How well do first-principles methods describe Ba3BiIr2O9 (C2/c)?

Volume. Calculations give 15.05 Å³/atom with r²SCAN. Experiment gives 15.04 Å³/atom (diffraction), 15.17 Å³/atom (diffraction) and 15.18 Å³/atom (diffraction).